| crystal | symmetry | case | theory | remark | result | experimental value |
|---|---|---|---|---|---|---|
| hafnium tin oxide Hf3SnO8 | No. 121 | - | SevenNet-l3i5 (machine-learned potential) | - | formation energy -3.00 eV/atom | - |
| AgZn intermetallic | No. 166 | - | DFT (PBEsol) | - | mass density 9.365 g/cm3; mean nearest-neighbor separation 2.753 Å; lattice constant a 2.829 Å; c-axis lattice parameter 13.30 Å; shortest distance between silver and a neighbouring atom 2.753 Å | - |
| wurtzite MgSe | P63mc | +1.5% biaxial strain in the (11-20) plane | MACE-MPA-0 (machine-learned potential) | - | strain energy per atom 2.803 meV atom⁻¹; direction-averaged in-plane stress σip (positive for tension) 1.118 GPa | - |
| cubic ZnSe | - | - | HSE06@PBE | - | calculated Eg^dir 2.363 eV | band gap 2.67 eV (cubic, 300 K) |
| zinc telluride ZnTe | No. 216 | -1.6% [001] uniaxial strain | bond-order (force field) | - | cell volume per atom 27.3 Å^3/atom | unstrained ZnTe (F-43m): volume 28.22 Å³/atom (diffraction) |
| NiCu3 intermetallic | No. 166 | +0.5% isotropic strain within the (0001) plane | DFT (PBE) | doubtful | direction-averaged in-plane stress σip (positive for tension) 1.522 GPa | - |
| wurtzite GaAs | - | - | DFT (PBEsol) | doubtful: the gap is so narrow that the bands may be crossed or inverted | calculated band gap 0.10 eV | GaAs (F-43m): band gap 1.43 eV (bulk) |
| cadmium manganese selenide CdMnSe2 | No. 141 | - | SevenNet-0 (machine-learned potential) | - | incompressibility 76 GPa | - |
| Pd2Pt2GeSi | No. 8 | +2.4% strain along the [010] axis, no transverse cell relaxation | PET-MAD-S 1.6 (machine-learned potential) | doubtful | strain energy per atom 6.430 meV atom⁻¹; uniaxial tensile stress (negative in compression) 5.157 GPa | - |
| MgAgAs-type PtTiGe | - | - | DFT (PBEsol) | - | cell volume per atom 17.2 Å^3/atom | - |
| wurtzite BeO | P63mc | -1.6% uniaxial strain along [0001] | PBEsol+D3(BJ) | - | cell volume per atom 6.8 Å^3/atom | unstrained BeO (P63mc): volume 6.90 Å³/atom (diffraction) |
| lithium barium nitride Li4BaN2 | No. 141 | - | MACE-MPA-0 (machine-learned potential) | - | C44 13.08 GPa; ν_VRH 0.293; longitudinal sound speed in the polycrystalline material 4.925 km s⁻¹; shear sound speed (polycrystalline) 2.664 km s⁻¹; Debye characteristic temperature from elastic data 357.5 K | - |
| B2NP | P-6m2 | - | rev-vdW-DF2 | - | formation energy 0.11 eV/atom | - |
| ε-FeSi | P213 | +2% biaxial strain in the (111) plane, other dimensions held | PET-MAD-S 1.6 (machine-learned potential) | - | lowest Γ-point phonon frequency excluding acoustic modes (imaginary reported as negative) 196.9 cm-1 | - |
| Ta2Si4C3Ge3 | No. 156 | - | rSCAN | - | electronic DOS in a window of about ±0.4 eV centered on the Fermi energy 0.307 states/eV per atom | - |
| sodium chromium selenide NaCrSe2 | No. 166 | - | SCAN | - | magnetic moment per atom 0.75 μB/atom | saturation moment per atom 0.75 μB (single crystal, in a saturating field, 2 K, SQUID magnetometry) |
| rutile SnO2 | No. 136 | +1% isotropic strain within the (001) plane | SevenNet-l3i5 (machine-learned potential) | - | strain energy per atom 2.013 meV atom⁻¹; direction-averaged in-plane stress σip (positive for tension) 2.518 GPa | - |
| ordered Hf0.5Zr0.5O2 | No. 88 | +1% isotropic strain within the (001) plane | r2SCAN meta-GGA | - | calculated Eg^dir 4.747 eV | - |
| Nb3TaCN3 | No. 25 | -0.5% [001] uniaxial strain | PET-OMAD-S (machine-learned potential) | - | strain energy per atom 0.373 meV atom⁻¹; uniaxial tensile stress (negative in compression) -2.242 GPa | - |
| calcium zirconium rhodium silicide CaZrRh6Si4 | No. 191 | - | WC | doubtful | electronic DOS in a window of about ±0.4 eV centered on the Fermi energy 0.371 states/eV per atom | - |
| LuNi5 | P6/mmm | +2.4% biaxial strain in the (11-20) plane | MACE-MPA-0 (machine-learned potential) | - | strain energy per atom 13.13 meV atom⁻¹; direction-averaged in-plane stress σip (positive for tension) 6.346 GPa | - |
| potassium scandium mercury fluoride KScHg2F8 | No. 8 | - | PET-MAD-S 1.6 (machine-learned potential) | without LO-TO splitting | ω_max(Γ) 587 cm-1 | - |
| hafnium tungsten aluminum carbide HfWAlC | No. 187 | P = 2 GPa | DFT (PBEsol) | - | volume strain εV -1.060 % | - |
| NbWSrCsO6 | No. 216 | - | DFT (PBEsol) | - | calculated band gap 0.00 eV | - |